{"formula": "MgSiF6", "sg": "#148", "xc": "r2SCAN", "total magnetic moment per atom [μB per atom]": 0.00}
{"formula": "Sn2Ni3La", "sg": "#191", "xc": "r2SCAN", "total magnetic moment per atom [μB per atom]": 0.17}
{"formula": "Li4ScMgBi3", "sg": "C2221", "xc": "r2SCAN+rVV10", "total magnetic moment per atom [μB per atom]": 0.00}
{"formula": "CrAlO2", "sg": "#166", "xc": "r2SCAN+U", "total magnetic moment per atom [μB per atom]": 0.00}
{"formula": "CrMn2Mg2O8", "sg": "#8", "xc": "r2SCAN+U", "remark": "the magnetic order is undecided", "total magnetic moment per atom [μB per atom]": 0.62}
{"formula": "GaRhCoMn", "sg": "#216", "experiment": "GaRhCoMn (alloy, Fm-3m): saturation moment per atom = 0.8475 μB (5 K, SQUID magnetometry)", "xc": "r2SCAN", "total magnetic moment per atom [μB per atom]": 0.00}
{"formula": "Si4ON4", "sg": "#25", "xc": "r2SCAN", "total magnetic moment per atom [μB per atom]": 0.00}
{"formula": "TmLiS2", "sg": "#166", "xc": "PBE", "remark": "4f moments left out", "total magnetic moment per atom [μB per atom]": 0.00}
{"formula": "CoTi2S4", "sg": "Fd-3m", "xc": "PBEsol", "remark": "the magnetic order is undecided", "total magnetic moment per atom [μB per atom]": 0.16}
{"formula": "PtBe12", "sg": "I4/mmm", "xc": "PBE", "total magnetic moment per atom [μB per atom]": 0.00}
{"formula": "PdNaGe", "sg": "#198", "xc": "r2SCAN", "total magnetic moment per atom [μB per atom]": 0.00}
{"formula": "LiMg2MnO4", "sg": "C2/c", "xc": "PBE", "total magnetic moment per atom [μB per atom]": 0.00}
{"formula": "SnPt2Lu2", "sg": "#136", "xc": "PBE", "total magnetic moment per atom [μB per atom]": 0.00}
{"formula": "Li4BN5", "sg": "#65", "xc": "r2SCAN", "total magnetic moment per atom [μB per atom]": 0.00}
{"formula": "IrGdNaH6", "sg": "#216", "xc": "r2SCAN", "remark": "the magnetic order is undecided", "total magnetic moment per atom [μB per atom]": 0.00}
{"formula": "In3Lu5", "sg": "#193", "xc": "r2SCAN", "total magnetic moment per atom [μB per atom]": 0.00}
{"formula": "SnRbIBr2", "sg": "#127", "xc": "r2SCAN+rVV10", "total magnetic moment per atom [μB per atom]": 0.00}
{"formula": "NiEr2BaO5", "sg": "#71", "xc": "r2SCAN+U", "remark": "4f moments left out", "total magnetic moment per atom [μB per atom]": 0.00}
{"formula": "orthorhombic LaScO3", "sg": "Pnma", "xc": "r2SCAN+U", "total magnetic moment per atom [μB per atom]": 0.00}
{"formula": "CuLi3F6", "sg": "#146", "xc": "r2SCAN", "remark": "the magnetic order is undecided", "total magnetic moment per atom [μB per atom]": 0.20}
{"formula": "Ga3S3Br2Cl", "sg": "#4", "xc": "PBE", "total magnetic moment per atom [μB per atom]": 0.00}
{"formula": "BiTlS2", "sg": "#166", "xc": "r2SCAN+rVV10", "total magnetic moment per atom [μB per atom]": 0.00}
{"formula": "Cs7SbTe", "sg": "#216", "xc": "r2SCAN+rVV10", "total magnetic moment per atom [μB per atom]": 0.00}
{"formula": "IrSbSe", "sg": "#29", "xc": "r2SCAN", "total magnetic moment per atom [μB per atom]": 0.00}
{"formula": "AuCa2As", "sg": "#225", "xc": "PBE", "total magnetic moment per atom [μB per atom]": 0.00}
{"formula": "LaF3", "sg": "#194", "xc": "HSE06", "total magnetic moment per atom [μB per atom]": 0.00}
{"formula": "ThMnBr6", "sg": "#146", "xc": "r2SCAN+U+rVV10", "remark": "the magnetic order is undecided", "total magnetic moment per atom [μB per atom]": 0.00}
{"formula": "C7H5N3S2", "sg": "#1", "xc": "r2SCAN+D4", "total magnetic moment per atom [μB per atom]": 0.00}
{"formula": "TiFe2O5", "sg": "#2", "xc": "r2SCAN+U", "total magnetic moment per atom [μB per atom]": 0.62}
{"formula": "Bi3Pb3Zr10", "sg": "#189", "xc": "r2SCAN", "total magnetic moment per atom [μB per atom]": 0.04}
{"formula": "AcCrO3", "sg": "#221", "xc": "r2SCAN+U", "total magnetic moment per atom [μB per atom]": 0.00}
{"formula": "TiMnNaBr6", "sg": "#149", "xc": "r2SCAN+U+rVV10", "remark": "the magnetic order is undecided", "total magnetic moment per atom [μB per atom]": 0.00}